{"formula": "orthorhombic SnNi₂Ce₂", "sg": "Immm", "xc": "DFT (PBE)", "net spin moment [μB per atom]": 0.29}
{"formula": "tetragonal Al₂RuFe", "sg": "I4/mmm", "xc": "DFT (r2SCAN)", "net spin moment [μB per atom]": 0.00}
{"formula": "rhombohedral thallium nickelate (TlNiO₃)", "sg": "R3", "xc": "DFT (r2SCAN)", "mass per unit volume [g cm⁻³]": 9.61, "cohesive energy [eV/atom]": 3.93}
{"formula": "tetragonal MgKAs", "sg": "P4/nmm", "xc": "r2SCAN+rVV10", "heat of formation [eV/atom]": -0.85}
{"formula": "monoclinic Ag₃Tl₂KS₃", "sg": "P2₁/m", "xc": "r2SCAN+rVV10", "theoretical energy band gap [eV]": 1.16}
{"formula": "cubic ordered Cs₀.₅Rb₀.₅PaSe₃", "sg": "Fm-3m", "xc": "r2SCANh", "theoretical energy band gap [eV]": 1.57}
{"formula": "hexagonal Pb₂Ti₂C", "sg": "P6₃/mmc", "xc": "DFT (r2SCAN)", "modulus of rigidity (G) [GPa]": 40}
{"formula": "monoclinic Ba₄Sb₂B₂Se₉", "sg": "P2/m", "xc": "r2SCAN+rVV10", "mean atomic volume [Å3/atom]": 29.4}
{"formula": "orthorhombic VZnO₃", "sg": "Cmcm", "xc": "DFT (PBEsol)", "mass per unit volume [g cm⁻³]": 3.95}
{"formula": "triclinic AlHg₄Br₄", "sg": "P-1", "xc": "r2SCAN+D4", "theoretical energy band gap [eV]": 0.14}
{"formula": "TlAuI3", "sg": "P21/c", "xc": "r2SCAN+rVV10", "theoretical energy band gap [eV]": 0.34}
{"formula": "zinc-blende beryllium sulphide", "xc": "hybrid DFT (HSE06)", "theoretical E_g^dir [eV]": 6.79}
{"formula": "cubic Rh₂MgU", "sg": "Fm-3m", "xc": "DFT (r2SCAN)", "maximum atomic magnetic moment μ_max [μ_B]": 1.98, "μ_0M_s [T]": 0.37, "magnitude of the spin polarization at the Fermi level [%]": 66, "energy change from FM to the most stable non-FM ordering [meV per magnetic atom]": 70}
{"formula": "tetragonal BiLi", "sg": "P4/mmm", "xc": "r2SCAN+D4", "mean atomic volume [Å3/atom]": 23.6}
{"formula": "chalcopyrite AgInS2", "sg": "I-42d", "xc": "PBEsol with ACBN0's U's", "average p-shell U value of the most electronegative anion from the ACBN0 functional [eV]": 2.3}
{"formula": "AuInSe2", "sg": "I-42m", "xc": "r2SCAN+rVV10", "heat of formation [eV/atom]": -0.43}
{"formula": "BaSrO2", "sg": "P63/mmc", "xc": "HSEsol", "theoretical energy band gap [eV]": 4.22}
{"formula": "triclinic MoFe₂Na₂O₅", "sg": "P-1", "xc": "r2SCAN+U", "net spin moment [μB per atom]": 0.90}
{"formula": "hexagonal Tl₂Ti₂C", "sg": "P6₃/mmc", "xc": "DFT (r2SCAN)", "net spin moment [μB per atom]": 0.00}
{"formula": "hexagonal Ni₇B₃", "sg": "P6₃mc", "xc": "DFT (r2SCAN)", "mass per unit volume [g cm⁻³]": 8.23, "decomposition energy ΔE_d (compound minus competing phases) [meV per atom]": 15, "cohesive energy [eV/atom]": 5.37, "N(E_F) [per eV per atom]": 0.48}
{"formula": "KRu2P2", "sg": "I4/mmm", "xc": "r2SCAN+rVV10", "heat of formation [eV/atom]": -0.71}
{"formula": "rhombohedral GdNaSe₂", "sg": "R-3m", "xc": "DFT (r2SCAN)", "incompressibility [GPa]": 41}
{"formula": "hexagonal MoCaN₂", "sg": "P6₃/mmc", "xc": "DFT (r2SCAN)", "heat of formation [eV/atom]": -1.08}
{"formula": "orthorhombic indium(I) iodide (InI)", "sg": "Cmcm", "xc": "DFT (PBE)", "mean atomic volume [Å3/atom]": 39.2, "observed": "volume 37.20 Å³/atom (diffraction)"}